Computed values

| crystal | symmetry | case | experimental value | theory | remark | V/N [Å3/atom] |
|---|---|---|---|---|---|---|
| V2TaMoO8 | Cmmm | -1.5% uniaxial strain along [100] | - | DFT (PBE) | - | 10.9 |
| PbZrO<sub>3</sub> | Amm2 | - | volume 14.36 Å³/atom (diffraction) | DFT (PBEsol) | - | 14.5 |
| CuAu-ordered InGaP<sub>2</sub> | P-4m2 | - | - | DFT (PBE) | - | 23.7 |
| Al<sub>2</sub>PAs | R3m | - | - | WC | - | 21.7 |
| inverse perovskite Ca<sub>3</sub>SnO | - | - | volume 22.59 Å³/atom (diffraction) | MACE-MPA-0 (machine-learned potential) | - | 23.1 |
| Y<sub>2</sub>O<sub>2</sub>Se | P-3m1 | - | - | PET-OMat-S+D3(BJ) (machine-learned potential) | - | 17.1 |
| W<sub>2</sub>MoN<sub>3</sub> | P-6m2 | - | - | AM05 | - | 9.9 |
| Cd<sub>2</sub>SeTe | P3m1 | +2.25% (0001) biaxial strain | - | bond-order (force field) | - | 31.5 |
| MoReS<sub>3</sub>Se | P-6m2 | +3% (0001) biaxial strain | - | PBE+D3(BJ) | - | 18.2 |
| InGaTe<sub>2</sub> | I4/mcm | +2.4% (001) biaxial strain | - | r2SCAN meta-GGA | - | 32.1 |
| In2Al3P2As3 | R3m | - | - | DFT (PBEsol) | - | 23.8 |
| InSn | Pm-3m | - | - | SevenNet-0 (machine-learned potential) | - | 27.4 |
| NaCl-type SmO | - | at a pressure of 12 GPa | SmO (Fm-3m) at ambient pressure: volume 15.52 Å³/atom (diffraction) | DFT (PBE) | - | 14.5 |
| Li<sub>6</sub>CoMnN<sub>4</sub> | I222 | +0.75% (001) biaxial strain | - | WC | doubtful | 8.9 |
| RbBF<sub>4</sub> | Cmcm | - | RbBF4 (Pnma): volume 15.61 Å³/atom (diffraction) | SevenNet-0+D3(BJ) (machine-learned potential) | - | 18.0 |
| LiAlF4 | P-43m | - | - | rSCAN | - | 11.4 |